Calculated properties

With r²SCAN+rVV10, we obtain for an orthorhombic CsYHgSe3(010) slab (Cmcm, no. 63) a surface energy per unit area of 0.32 J m⁻².
With r2SCAN, we obtain for cubic ScHf3O (Pm-3m, no. 221) a mass per unit volume of 10.79 g/cm3, a decomposition energy ΔE_d (compound minus competing phases) of 239 meV/atom, an energy of cohesion of 6.24 eV per atom and a DOS(E_F) of 1.06 per eV per atom.
Calculations on monoclinic Na4AlHfSi2O8(PO4) (Cc, no. 9) with a fit to the RPA's screening (on r²SCAN's bands) yield an inverse screening length μ of 1.36 Å⁻¹.
With r2SCAN, we obtain for rhombohedral Sr3MgTiO6 (R-3c, no. 167) (non-spin-polarized) an E_form of -3.16 eV per atom.
With r2SCAN, we obtain for a hexagonal LaRu3B2(10-10) slab (P6/mmm, no. 191) a non-dissociative H2O adsorption energy with the r2SCAN functional of -0.98 eV.
Calculations on K3AsSe4 (Pnma) with HSE06 yield a theoretical band gap of 2.24 eV.
Calculations on a trigonal RhSi2O(PO4)3(01-12) slab (P321, no. 150) with r2SCAN yield a work function Φ of 8.03 eV.
With r2SCAN, we obtain for a He interstitial in orthorhombic NbIrSi (Pnma, no. 62) a binding energy of a single interstitial He atom of -4.18 eV, a volume occupied by a single inserted He atom of 5.9 Å^3 and a ΔM_tot of the cell on adding one He atom of 0.00 μB.
With r2SCAN, we obtain for hexagonal Sc2Fe3Os (P63/mmc, no. 194) a mass per unit volume of 8.21 g/cm3, a decomposition energy ΔE_d (compound minus competing phases) of 19 meV/atom, an energy of cohesion of 5.27 eV per atom and a DOS(E_F) of 0.34 per eV per atom.
With r²SCAN+rVV10, we obtain for monoclinic Sm2(CN2)3 (C2/m, no. 12) a lowest hole effective mass in any crystal direction of 0.80 mₑ, an effective hole mass m_h* along the direction of largest mass of 17.76 mₑ, a magnitude of the exchange splitting of the valence band edge of 0.00 eV and a separation ΔE between the top valence band and the next lower band at the hole band edge of 0.85 eV.
Calculations on an orthorhombic Y2AlGe(001) slab (Amm2, no. 38) with r2SCAN yield a surface energy per unit area of 0.96 J m⁻².
With r²SCAN+rVV10, we obtain for orthorhombic YMg4Rh (Pmma, no. 51) an E_form of -0.29 eV per atom.
With HSEsol, we obtain for BaW2O6 (Cmcm) a mean atomic volume of 13.7 Å³ per atom.
With r2SCAN, we obtain for the (001) surface of MgZrN2 (I41/amd) an ionization potential of 4.06 eV.
Calculations on the (11-26) surface of TlMgF3 (P63/mmc) with r2SCAN yield a surface energy per unit area of 0.60 J m⁻².
With r2SCAN, we obtain for Zn2Si2As3P (C2) a static permittivity ε_s in the screened Coulomb potential of a point charge of 12.2.
Calculations on a neutral O vacancy in rhombohedral Sr2Hf7O16 (R-3, no. 148) (O-rich conditions) with r2SCAN yield a formation energy E_f of 6.43 eV.
With r²SCAN+rVV10, we obtain for hexagonal ErPdIn (P-62m, no. 189) an elongation of the equilibrium morphology of 1, a Wulff shape flatness of 1.07, a fractional area of the dominant set of symmetry-equivalent faces on the Wulff polyhedron of 47 %, a Wulff-shape surface energy Σγ_hkl A_hkl/ΣA_hkl of 1.45 J m⁻², a formation energy ΔE_f for a 5 nm crystallite of -0.684 eV per atom and a Wadell sphericity of the Wulff polyhedron of 0.96.
Calculations on a triclinic LiAlMo2O8(001) slab (P-1, no. 2) (against: CdTe) with band alignment (HSE06, as a correction to r²SCAN+rVV10) (remark: about 1.6 eV more on a face of like energy) yield a HSE06 hole injection barrier from CdTe of 2.79 eV.
With r²SCAN+rVV10, we obtain for anti-Ruddlesden-Popper Sr4P2O a mass per unit volume of 3.90 g/cm3, a decomposition energy ΔE_d (compound minus competing phases) of -32 meV/atom and an energy of cohesion of 4.34 eV per atom.
With a search for hops corrected in HSE06 (with a learned potential, which alone relaxed some or all structures), we obtain for orthorhombic Rb2VO3 (Cmce, no. 64) (ion: Cu, by: interstitial, directions: 1) a lowest barrier to long-range interstitial Cu migration with the HSE06 hybrid functional of 0.814 eV.
Calculations on NaCl-type MgSe with HSE06 yield a theoretical smallest direct gap of 3.61 eV and a theoretical electronic band gap E_g with SOC included of 2.53 eV. Experimentally, MgSe (zinc blende, F-43m) has a band gap of 4.05 eV (300 K).
Calculations on CuRh2Se4 (Fd-3m) with r2SCAN yield an E_form of -0.48 eV per atom.
With r2SCAN, we obtain for a rhombohedral Sb3Te2(0001) slab (R-3m, no. 166) (slab: large) an E_ads(H) from r2SCAN of 0.324 eV.
With r2SCAN, we obtain for a tetragonal Fe8Ga(110) slab (I4/mmm, no. 139) (remark: on the Fe side of (110), next to Fe) a kinetic barrier to dissociation of surface-bound H2 with the r2SCAN meta-GGA of 0.04 eV, a final-state energy for H2 dissociation onto adjacent sites (r2SCAN) of -1.53 eV and a transition-state (TS) energy for H2 splitting at the r2SCAN level of -0.31 eV.
Calculations on Ga2ZrCl6 (P21/c) with r²SCAN+rVV10 yield a magnetic moment of 0.00 μB per atom.
Calculations on calcite CaCO3 with r2SCAN yield a shear modulus of 34 GPa and a Young's modulus E of 89 GPa. When it is measured, the shear modulus is 32 GPa (295 K, Voigt-Reuss-Hill average of measured elastic constants) and the Young's modulus is 85 GPa (calcite).
Calculations on epsilon-VO(PO4) (Cc, no. 9) with GW (G0W0 from r²SCAN) yield a theoretical band gap of 3.73 eV.
Calculations on orthorhombic LaYO3 (Ibca, no. 73) with the study of doping limits (r²SCAN, against HSE06's band edges) yield a p-type doping limit above the VBM of 0.67 eV, an n-type doping limit (E_CBM − E_F) of -0.09 eV and a min(n-type doping limit below CBM, p-type doping limit above VBM) of -0.09 eV.
With r2SCAN, we obtain for orthorhombic TlDy6S4 (Cmcm, no. 63) a bulk modulus K of 87 GPa.
With HSE06 with spin-orbit coupling, we obtain for monoclinic Ag3SbSe2S2 (C2, no. 5) a theoretical band gap of 1.06 eV.
With r²SCAN for the defects, against the other code's G0W0 band edges, we obtain for monoclinic InNbO4 (P2/c, no. 13) a Fermi-level limit for hole doping measured upward from the one-shot GW valence band top of 2.14 eV and an E_CBM(G0W0) − E_F at the n-type doping limit of 0.30 eV.